Calculated properties

LiN2Re in P6_3/mmc, No. 194
functional: DFT-r2SCAN
volume: 9 Å³/atom

sodium metagermanate in P3_1, No. 144
functional: DFT-r2SCAN
volume: 14 Å³/atom
experiment: Na2GeO3 (Cmc21): volume = 13.78 Å³/atom (diffraction)

Cd3Pt5 in I4/mmm, No. 139
functional: DFT-r2SCAN
density: 16.53 g/cm³
energy above competing phases: -3 meV/atom
cohesive energy: 4.28 eV/atom
states at Fermi level: 0.56 per eV per atom

BaCo3N2 in P-3m1, No. 164
functional: r2SCAN, by a search for non-collinear orders
net moment with spins free to turn: 0.00 μB per formula unit

Ti6Re2Os3Hg5 in Pmmm
functional: r2SCAN+rVV10
density: 13.06 g/cm³
energy above competing phases: 28 meV/atom
cohesive energy: 5.11 eV/atom
states at Fermi level: 0.36 per eV per atom

O6TeTlV in P-31c, No. 163
functional: DFT-r2SCAN
energy of formation: -1.6 eV/atom

O9Si2Sr3Zr in P2_1/c, No. 14, substitutional arsenic impurity at the silicon site (As_Si)
functional: the study of a defect in HSE06 (with r2SCAN's lattice and size correction)
As's donor level below the conduction-band bottom, by HSE06: 2.96 eV
defect's acceptor level by HSE06, above the valence-band top: 3.40 eV
defect's deepest level by HSE06, from the nearer band edge: 2.96 eV

Ba7I2F12 in I4/mmm
functional: DFT-r2SCAN
energy of formation: -3.9 eV/atom

Al31S30Te18V in P1, No. 1
functional: DFT-r2SCAN
energy of formation: -1.0 eV/atom

Na3TlLa4Se8 in R-3m
functional: r2SCAN+rVV10
bulk modulus: 38 GPa

ZrGeSi in Cmcm, (131) surface
functional: DFT-r2SCAN
surface energy: 1.4 J/m2

GeTiZn in I4/mmm, No. 139
functional: DFT-r2SCAN
net moment: 0.0 μB/atom

Ag2AuSn in Pmmn, No. 59
functional: DFT-PBEsol
volume: 18 Å³/atom

Ba4F20Mo5O10Pb in P1, No. 1
functional: DFT-r2SCAN
energy of formation: -3.0 eV/atom

N10Sc2Zr7 in C2/m, No. 12
functional: DFT-r2SCAN
energy of formation: -1.9 eV/atom

CoH2Sb4SiTa8 in I422, No. 97
functional: DFT-r2SCAN
net moment: 0.0 μB/atom

(001) In2O6W surface in P2_12_12_1, No. 19
functional: DFT-r2SCAN
surface energy: 1.3 J/m2

Ti5B6 in Cmmm
functional: DFT-PBEsol
volume: 10 Å³/atom

LS2 in Pbcm, No. 57
functional: DFT-HSE06
computed least direct gap: 7.25 eV

BaPbScTaO6 in R3m
functional: DFT-r2SCAN
bulk modulus: 142 GPa

Th2Ni2Bi in P4/mbm
functional: DFT-r2SCAN
volume: 22 Å³/atom

F32MnSr3Y8 in Pm, No. 6
functional: r2SCAN0
remark: the magnetic order is undecided
net moment: 0.1 μB/atom

Mo4Ge3Si5 in P4/nmm, compare: mixture
functional: DFT (LDA)
volume in LDA: 13.62 Å³ per atom
formation energy in LDA: -0.448 eV per atom

MoTe4W in Pmmn, No. 59
functional: vdW-DF-cx
density: 8.56 g/cm³
energy above competing phases: 28 meV/atom

aluminium tantalate in C2/m, No. 12
functional: DFT-r2SCAN
static permittivity: 11

Ag3AsMg2O6 in P3_112, No. 151
functional: DFT-r2SCAN
energy of formation: -1.6 eV/atom

MoO3 in Cc, (10-1) surface
functional: DFT-r2SCAN
surface energy: 0.4 J/m2

(011) yttrium hydride oxide surface in Pnma, No. 62
functional: DFT-r2SCAN
surface energy: 0.8 J/m2

(111) thallous thiocarbonate surface in Cmcm, No. 63
functional: r2SCAN+rVV10
surface energy: 0.3 J/m2

Ca5Mg4Ge4 in I4/m
functional: DFT-r2SCAN
net moment: 0.0 μB/atom

BaAg2Te2 in Pnma
functional: HSE06+D3
energy of formation: -0.9 eV/atom

Cu3O19Ta7 in P6_3/m, No. 176
functional: DFT-HSE06
net moment: 0.0 μB/atom